Calculated properties

crystal & space group & system & functional & remark & result & experiment \\
\hline
orthorhombic CaMgIn & Pnma & (001) surface, 8.7 Å film & HSE06 hybrid DFT & doubtful: it includes the strain energy of another functional's geometry & γ$_{surf}$ 0.82 J/m^2 & - \\
Ti5NbAl6 & Immm & (001) surface, 17.8 Å film & rev-vdW-DF2 & - & density of states N(E) averaged over approximately E$_F$ ± 0.2 eV 0.816 states/eV per atom & - \\
monoclinic Y$_8$Zn$_2$In & C2/m & (110) surface, 14.4 Å film & optPBE-vdW & - & density of states N(E) averaged over approximately E$_F$ ± 0.2 eV 1.189 states/eV per atom & - \\
La5Se4S & I4/mmm & (110) surface, 6.0 Å film & GGA-PBEsol & - & density of states N(E) averaged over approximately E$_F$ ± 0.2 eV 0.498 states/eV per atom & - \\
orthorhombic Al$_3$In$_3$P$_2$As$_3$Sb & Pmm2 & - & SCAN+rVV10 & - & E$_{form}$ -0.39 eV/atom & - \\
tetragonal TiNb$_4$C$_4$ & I4/m & - & r2SCAN+SOC & - & atomic volume 12.3 Å³ per atom & - \\
monoclinic Zr$_2$CoGe$_2$ & C2/m & substitutional hafnium on the zirconium site (15-fold site), 8.33% Hf & r2SCAN meta-GGA & doubtful: the cells may differ in a second way, such as a distortion that only some of them made, so their differences needn't come from the stated change & density of states N(E) averaged over approximately E$_F$ ± 0.4 eV 0.619 states/eV per atom & - \\
zinc-blende cadmium sulfide & - & substitutional rhenium on the cadmium site, 1 in 16 & HSE06 hybrid DFT & - & calculated largest spacing between adjacent energy levels near the Fermi level 1.475 eV; calculated gap between the highest occupied and lowest unoccupied levels 0.000 eV & undoped CdS (sphalerite, F-43m): band gap = 2.42 eV (298 K) \\
Ta3Mo & P21/m & (010) surface, 9.2 Å film & PET-OMat-S (machine-learned potential) & - & γ$_{surf}$ 2.41 J/m^2 & - \\
orthorhombic Nb$_5$Ge & Cmmm & - & TM & - & density of states N(E) averaged over approximately E$_F$ ± 0.4 eV 0.874 states/eV per atom & - \\
tetragonal yttrium tetraboride & P4/mbm & substitutional molybdenum on the yttrium site, 1 in 8 & r2SCAN meta-GGA & - & lattice constant a 7.075 Å; c-axis length 4.007 Å; mean dopant–neighbour distance over the 18 closest atoms 2.832 Å; lattice volume change on a per-atom basis -1.071 % & - \\
rhombohedral ScPt$_4$Al$_3$ & R$\bar{3}$m & (11$\bar{2}$0) surface, 8.6 Å film & r2SCAN meta-GGA & - & density of states N(E) averaged over approximately E$_F$ ± 0.2 eV 0.406 states/eV per atom & - \\
InGa4As4Sb & Cm & neutral In-on-As antisite (site 2 of 4), 30-atom cell, from the pure elements & r2SCAN meta-GGA & - & energy of formation 2.45 eV & - \\
tetragonal ordered CdS$_{0.5}$Se$_{0.5}$ & I$\bar{4}$2d & - & DD-r2SCANH & - & calculated bandgap energy 1.98 eV & - \\
monoclinic Rb$_2$MgIBr$_3$ & C2/m & - & DFT-LDA & - & calculated bandgap energy 3.03 eV & - \\
trigonal YSc$_2$S$_3$ & P$\bar{3}$m1 & (10$\bar{1}$0) surface, 6.4 Å film & r2SCAN meta-GGA & - & density of states N(E) averaged over approximately E$_F$ ± 0.2 eV 0.735 states/eV per atom & - \\
CoAg3Cu2 & P3m1 & (11-20) surface, 4.1 Å film & GGA-PBEsol & - & spin polarisation of the electronic states near the Fermi level -35.72 %; largest local spin magnetic moment μ$_{spin}$ 1.883 μ_B & - \\
cubic V$_6$MoFe & Pm$\bar{3}$ & neutral vanadium-on-molybdenum antisite, 32-atom cell, from the pure elements & SevenNet-0 (machine-learned potential) & - & energy of formation 0.25 eV & - \\
tetragonal Cu$_2$CrS$_4$ & I$\bar{4}$2m & free-standing 2D crystal, 1 layer & r2SCAN+rVV10 & - & cleavage energy 0.35 J/m^2 & - \\
monoclinic K$_5$H$_3$F$_2$ & C2/m & (010) surface, 7.7 Å film & MS1 & - & IP 3.66 eV & - \\
cubic SrPd$_4$Ag & F$\bar{4}$3m & - & r2SCAN+SOC & - & density of states N(E) averaged over approximately E$_F$ ± 0.4 eV 0.574 states/eV per atom & - \\
rhombohedral Sr$_3$In$_3$SnGe$_2$H$_3$ & R3 & - & PET-OMAD-S+D3(BJ) (machine-learned potential) & - & bulk modulus 46 GPa & - \\
triclinic Ta$_8$PdPt & P$\bar{1}$ & - & HSE06 hybrid DFT & - & atomic volume 17.4 Å³ per atom & - \\
monoclinic Ti$_2$NiAs & P2$_1$/m & (010) surface, 3.6 Å film & GGA-PBEsol & - & calculated bandgap energy 0.00 eV & - \\
orthorhombic Cu$_2$GaBS$_4$ & Ama2 & - & PET-MAD-S 1.6 (machine-learned potential) & - & modulus of rigidity (Hill average) 41.25 GPa; Young's modulus E in the Hill approximation 106.9 GPa; maximum zone-centre vibrational frequency of the computational cell 704.6 cm^-1; Poisson's ratio from the Hill-averaged bulk and shear moduli 0.296; longitudinal acoustic velocity (polycrystalline average) 5.777 km s⁻¹; speed of sound (shear waves, polycrystal) 3.110 km s⁻¹ & - \\
monoclinic AuCoS$_2$ & P2/c & - & GGA-PBEsol & - & lowest ω$_{opt}$(Γ) (< 0 if imaginary) 57.09 cm^-1 & - \\
hexagonal Hf$_6$NiPd$_5$Ga$_6$ & P$\bar{6}$ & middle pair & r2SCAN meta-GGA & - & density of states N(E) averaged over approximately E$_F$ ± 0.4 eV 0.369 states/eV per atom; pairwise interaction energy ΔE$_{int}$ (positive = repulsive) -0.019 eV & - \\
HfV2Ag2 & Cmcm & - & GGA-PBEsol & - & density of states N(E) averaged over approximately E$_F$ ± 0.4 eV 0.828 states/eV per atom & - \\
KYGeS4 & P21, No. 4 & - & r2SCAN+rVV10 & - & calculated largest spacing between adjacent energy levels near the Fermi level 2.796 eV; calculated gap between the highest occupied and lowest unoccupied levels 2.796 eV & band gap = 3.15 eV \\
hexagonal K$_2$HfH$_6$ & P$\bar{6}$2m & (10$\bar{1}$0) surface, 21.7 Å film & GGA-PBEsol & - & γ$_{surf}$ 0.42 J/m^2 & - \\
L10 NbIr & - & substitutional rhenium on the iridium site, 1 in 16 & HSE06 hybrid DFT & - & density of states N(E) averaged over approximately E$_F$ ± 0.4 eV 0.692 states/eV per atom & - \\
TiRhCu2 & I4/mmm & - & GGA-PBEsol & - & E$_{form}$ -0.40 eV/atom & - \\